Task: estimate the mBEEF result for Na2BaSiS4 in I-42m, No. 121.
Answer: computed electronic band gap 3.7 eV

Task: estimate the HISS result for Ag4CuAu3P4 in I-42m, No. 121.
Answer: computed electronic band gap 0.0 eV

Task: estimate the r2SCAN+rVV10 result for Rh4NiAu in P4/mmm.
Answer: computed electronic band gap 0.0 eV

Task: estimate the r2SCAN result for GaN in P42/mnm, No. 136.
Answer: computed electronic band gap 2.3 eV
In the lab, GaN (2H, P63mc) shows a band gap of 3.39 eV (300 K).

Q: What does HSEsol give for ordered CdS0.5Se0.5 in R3m, No. 160 (+1.5% biaxial strain parallel to (0001))?
A: The computed electronic band gap is 1.5 eV.

Q: What does N12 give for FeTaO4 in F222, No. 22?
A: The computed electronic band gap is 0.7 eV.

Task: estimate the r2SCAN result for AgSnSb in F-43m, No. 216 (+0.75% uniaxial strain parallel to [001]).
Answer: computed electronic band gap 0.0 eV

Task: estimate the HSE06 result for KTlCu4Nb2S8 in Pm (+1% biaxial strain in the (100) plane).
Answer: computed electronic band gap 2.5 eV

Task: estimate the HSE06 result for ordered Sc0.2Ga0.8N in I-4m2, No. 119.
Answer: computed electronic band gap 3.0 eV

Q: What does HSE06 give for ZrRhSb in F-43m (+0.5% biaxial strain in the (110) plane)?
A: The computed electronic band gap is 1.5 eV.

Q: What does r2SCAN give for HfRuPdGa in I-4m2?
A: The computed electronic band gap is 0.0 eV.

Q: What does r2SCAN+SOC give for cubic perovskite SrFeO3 in Pm-3m, No. 221?
A: The computed electronic band gap is 0.0 eV.
Measurements on SrFeO3 (Pm-3m) find a band gap of 0.0 eV (film, ellipsometry).

Task: estimate the DD-PBE0 result for CaMg3C6 in Pm, No. 6.
Answer: computed electronic band gap 2.3 eV

Task: estimate the HSE06 result for Ag2Zn3Al in R-3m, No. 166.
Answer: computed electronic band gap 0.0 eV

Q: What does mBEEF give for ZrAuZn4 in P6/mmm, No. 191 ((11-20) biaxial strain, ε∥ = +1.6%, ε⊥ = 0)?
A: The computed electronic band gap is 0.0 eV.

Q: What does HSE06 give for TaMoCN in Pmn21, No. 31?
A: The computed electronic band gap is 0.0 eV.

Task: estimate the PBEsol result for GaAl3N2P2 in P3m1 (+1.5% biaxial strain in the (0001) plane).
Answer: computed electronic band gap 0.0 eV

Task: estimate the r2SCAN result for RbIrS2 in R3m.
Answer: computed electronic band gap 1.5 eV

Task: estimate the LDA (VWN) result for VMoSiGe in Pmm2, No. 25.
Answer: computed electronic band gap 0.0 eV

Task: estimate the HSE06 result for BaSeO4 in I41/amd, No. 141 (in the SrSeO4 lattice).
Answer: computed electronic band gap 6.5 eV

Task: estimate the WC result for Hg2CuTi-type Ti2CoSi.
Answer: computed electronic band gap 0.0 eV

Task: estimate the DD-r2SCANH result for Sn7GeAs8Se8 in P2, No. 3.
Answer: computed electronic band gap 2.0 eV

Q: What does r2SCAN give for MgZn2O3 in I-4m2, No. 119 (P = 6 GPa)?
A: The computed electronic band gap is 2.0 eV.
In experiments on MgZn2O3 (alloy, P63mc), the band gap is 3.99 eV (film, optical transmission).

Q: What does HSE06 give for RbKNa2Se2 in P4mm, No. 99?
A: The computed electronic band gap is 2.9 eV.